Compound	Symmetry	Case	Functional	Remark	Average volume per atom [Å³/atom]	observed
RhV7	I4/mmm, No. 139	-	r2SCAN	-	13.2	-
BaCuO2 (barium cuprate)	P4/nmm, No. 129	-	PBEsol	doubtful	14.4	-
AuMg3Rh4	I41/amd, No. 141	at 7.5 GPa	PET-OMAD-S (machine-learned potential)	-	14.0	-
BaCa2NP	P4/mmm, No. 123	-	PBEsol+D3(BJ)	-	23.0	-
C10H24P2O4	C2/m, No. 12	-	PET-MAD-S 1.6+D3(BJ) (machine-learned potential)	-	9.2	-
MnPd6Ti	P4/mmm, No. 123	-	LDA	-	14.0	-
CrMn6Ti5	Immm, No. 71	at 10 GPa	r2SCAN	-	12.1	-
Hg3Mg5S7Se	P3m1	-	SevenNet-l3i5 (machine-learned potential)	-	25.0	-
HRhS2	Pmn21, No. 31	-	r2SCAN+rVV10	-	15.7	-
BaBi2N2	I4/mmm	-	PBEsol	-	21.7	-
Te (tellurium)	Pm-3m, No. 221	at 1.5 GPa	rSCAN	-	31.5	Te (P3121) at ambient pressure: volume 33.99 Å³/atom (diffraction)
CsP3Zn4	R-3m, No. 166	-	MACE-MPA-0 (machine-learned potential)	-	22.2	CsP3Zn4 (P4/mmm): volume 21.56 Å³/atom (200 K, diffraction)
ordered Zr1.5Ti0.5CPb	P3m1, No. 156	-	WC	-	17.6	-
Li3MgCr2Pd18	I4mm	-	SevenNet-0 (machine-learned potential)	not the ground state	14.9	-
Mn4NbW	P-3m1, No. 164	+2% biaxial strain in the (0001) plane	PBEsol	-	12.6	-
Li7Nb12O24	P-1, No. 2	-	HSE06	doubtful: the cell isn't fully relaxed	10.8	-